bcc Fe in Im3̄m, no. 229
functional: EAM (force field)
average volume per atom: 11.8 Å3/atom
lab value: volume 11.84 Å³/atom (diffraction)

InCuTiCl₆ (indium copper titanium chloride) in P312, no. 149
functional: DFT-r2SCAN
remark: doubtful
electron effective mass m*: 1.93 mₑ

Nb-V-Co compound NbV₄Co in F4̄3m, no. 216
functional: PET-OMat-S (machine-learned potential)
ΔEf: 0.17 eV atom⁻¹

ordered Cs₀.₅K₁.₅S in I4̄2d, no. 122
functional: vdW-DF-C09
remark: doubtful
hole effective mass (harmonic mean over directions): 2.761 mₑ

Hf-Nb-Mo compound HfNb₂Mo in Immm, no. 71
functional: DFT-r2SCAN
density of states N(E) averaged over approximately EF ± 0.2 eV: 1.050 states/eV per atom
average Fermi velocity: 4.273 10⁵ m/s

CuZrF₆ (copper zirconium fluoride) in P3̄, no. 147
functional: OFR2
magnetization M: 0.12 μ_B/atom

LaScO₃ (lanthanum scandium oxide) in Imma, no. 74
functional: DFT (LDA)
calculated minimum direct band gap: 3.896 eV
lab value: LaScO3 (Pnma): band gap 6.0 eV (onset of optical conductivity)

Y₃TaO₇ (yttrium tantalum oxide) in Cmcm, no. 63
functional: DFT-HSE06
remark: doubtful: it includes the strain energy of another functional's geometry
ΔEf: -3.62 eV atom⁻¹

Rh-Co compound Rh₈Co in I4/mmm, no. 139, at 4 GPa
functional: BEEF-vdW
magnetization M: 0.20 μ_B/atom

AuCd-type MoPt, -1% uniaxial strain along [100]
functional: PBEsol+DMFT
largest local d moment surviving at long times in the paramagnet: 0.084 Bohr magnetons
maximum instantaneous local moment of a d shell: 1.753 Bohr magnetons
quasiparticle mass enhancement 1/Z: 1.081

C12 Cl8 N4 S2 in C2/m, no. 12, at 1 GPa
functional: rVV10
average volume per atom: 15.6 Å3/atom

LuAgO2 in P63/mmc, +2.25% shear strain between [0001] and [1-100]
functional: DFT-PBEsol
electron effective mass m*: 0.50 mₑ

Ca2B2SiO7 in P-421m
functional: DFT-r2SCAN
unit-cell edge length a: 7.114 Å
lattice parameter c: 4.818 Å
theoretical density: 3.294 g/cm^3
avg. NN distance rNN: 1.637 Å
shortest B–neighbor distance in the first coordination shell: 1.385 Å
distance from B to its farthest first-shell neighbor: 1.582 Å
lab value: a = 7.125, c = 4.818 Å (diffraction)

Cd-Ag compound CdAg₃ in Pm3̄m, no. 221
functional: DFT-PBEsol
density of states N(E) averaged over approximately EF ± 0.2 eV: 0.266 states/eV per atom
average Fermi velocity: 12.79 10⁵ m/s

BaScSnF (barium scandium tin fluoride) in P4/nmm, no. 129
functional: DFT-r2SCAN
polycrystalline shear modulus in the Voigt-Reuss-Hill approximation: 20.95 GPa
E_VRH: 53.51 GPa
elastic modulus C11: 78.68 GPa
elastic modulus C12: 24.87 GPa
elastic modulus C13: 30.45 GPa

Ti-Ru-Al compound Ti₄Ru₅Al in P4/mmm, no. 123, +2.4% uniaxial strain along [100], other dimensions held
functional: DFT-PBEsol
density of states N(E) averaged over approximately EF ± 0.2 eV: 0.261 states/eV per atom
elastic strain energy: 9.844 meV per atom
uniaxial stress (tension positive): 9.704 GPa